{"compound": "Mg5 O8 Sc2", "space_group": "Immm, no. 71", "method": "r²SCAN", "mean atomic volume [Å^3/atom]": 10.4}
{"compound": "B7 Nb4 O24 Rb4 Sb1", "space_group": "P1, no. 1", "method": "r²SCAN", "mean atomic volume [Å^3/atom]": 14.3}
{"compound": "F8 Ta1 Tl1", "space_group": "Cmmm, no. 65", "method": "r2SCAN+rVV10", "mean atomic volume [Å^3/atom]": 13.9}
{"compound": "TbVSi", "space_group": "P4/nmm", "method": "r²SCAN", "mean atomic volume [Å^3/atom]": 19.1}
{"compound": "CsTaAs2O6", "space_group": "Cm", "method": "r²SCAN", "mean atomic volume [Å^3/atom]": 18.1}
{"compound": "CdSc2SeS3", "space_group": "R-3m", "method": "r2SCAN+rVV10", "mean atomic volume [Å^3/atom]": 22.8}
{"compound": "Bi4 Cs1 In1 Zr3", "space_group": "P6/mmm, no. 191", "method": "r2SCAN+rVV10", "mean atomic volume [Å^3/atom]": 33.6}
{"compound": "Hf6Pt8N3", "space_group": "P-3", "system": "no spin", "method": "r²SCAN", "mean atomic volume [Å^3/atom]": 15.2}
{"compound": "As1 B1 O3 Sr3", "space_group": "P63/mmc, no. 194", "method": "r²SCAN", "mean atomic volume [Å^3/atom]": 19.6}
{"compound": "anti-CdI2-type Ti2O", "method": "GGA-PBEsol", "mean atomic volume [Å^3/atom]": 11.9}
{"compound": "Ag1 Al1 As2 Se1 Sr2", "space_group": "R3m, no. 160", "method": "HSE", "mean atomic volume [Å^3/atom]": 25.8}
{"compound": "Ge10 Sb1 Sc3 Te16", "space_group": "P-1, no. 2", "method": "r2SCAN+rVV10", "mean atomic volume [Å^3/atom]": 28.2}
{"compound": "Cs1 Sb6 Ta2 V4", "space_group": "C2/m, no. 12", "method": "r2SCAN+rVV10", "mean atomic volume [Å^3/atom]": 24.4}
{"compound": "Ir1 P1 Se1", "space_group": "P213, no. 198", "method": "r2SCAN+rVV10", "mean atomic volume [Å^3/atom]": 16.4}
{"compound": "Ge1 K1 Pd2", "space_group": "P63/mmc, no. 194", "method": "r²SCAN", "mean atomic volume [Å^3/atom]": 23.8}
{"compound": "KCu3S2", "space_group": "Fd-3m", "method": "r2SCAN+rVV10", "mean atomic volume [Å^3/atom]": 20.4, "experiment": "KCu3S2 (C2/m): volume = 18.23 Å³/atom (diffraction)"}